First-principles data

rock-salt KF, on the r2SCAN structure
functional: r2SCAN with independent particles and G0W0's gap, at long wavelengths
refractive index: 1.35
optical anisotropy Δn: 0.000
experimental value: refractive index 1.355 (long-wavelength limit, n infinity)

MnPt (space group P4/mmm)
functional: vdW-DF3-opt2
spin moment of manganese: 3.60 μB
experimental value: ordered moment 4.3 μB (for Mn, atomically ordered)

orthorhombic BiPS4 (space group Ibca), on the r2SCAN+rVV10 structure
functional: r2SCAN0
calculated direct gap Eg^dir: 3.14 eV

anatase (TiO2)
functional: rev-vdW-DF2
E_form: -3.22 eV atom⁻¹
experimental value: formation enthalpy -945 kJ/mol (anatase, 298 K)

monoclinic K2Si2O5 (space group Cc)
functional: vdW-DF2
E_form: -2.71 eV atom⁻¹
experimental value: formation enthalpy -2508.7 kJ/mol (monoclinic, 298 K)

rutile FeF2 (space group P42/mnm)
functional: revPBE
volume per atom: 13.0 Å³/atom
experimental value: volume 12.16 Å³/atom (diffraction)

LiMgPO4 (space group Pnma)
functional: HSE06+D3
remark: of the electrons alone, at long wavelengths
refractive index: 1.60
optical anisotropy Δn: 0.0197

orthorhombic NiCeC2 (space group Amm2)
functional: LDA
E_form: -0.25 eV atom⁻¹

alpha-Mg3Sb2
functional: PBE+D3
calculated direct gap Eg^dir: 1.25 eV

δ-MoN (space group P63mc)
functional: BEEF-vdW
shear modulus (isotropic average): 202 GPa
isotropic Young's modulus: 501 GPa
ν_iso: 0.239
elastic modulus C11: 514 GPa
elastic modulus C12: 177 GPa
elastic modulus C13: 209 GPa
experimental value: shear modulus 190 GPa (ultrasonic sound velocities)

rhombohedral VCl3 (space group R-3)
functional: r2SCAN0
spin moment of vanadium: 1.76 μB

cubic Li2O (space group Fm-3m)
functional: optB86b-vdW
elastic modulus C33: 206 GPa
elastic modulus C44: 59.9 GPa
elastic modulus C66: 59.9 GPa
experimental value: C44 67 GPa

tetragonal InCsCl3 (space group I4/m), on the r2SCAN+rVV10 structure
functional: G0W0@HSE06
calculated band gap: 3.78 eV
experimental value: optical gap 3.0 eV (charge-ordered distorted double perovskite, 300 K, optical absorbance)

1T-TiSe2 (space group P-3m1)
functional: revPBE
remark: it relaxed far from the starting structure
E_form: -1.09 eV atom⁻¹

Mn5Si3-type Zr5Si3
functional: HSE06+D3
volume per atom: 18.2 Å³/atom
experimental value: volume 18.71 Å³/atom (diffraction)

orthorhombic MnSO4 (space group Cmcm)
functional: vdW-DF-cx
E_form: -1.47 eV atom⁻¹
experimental value: formation enthalpy -1064 kJ/mol (298 K)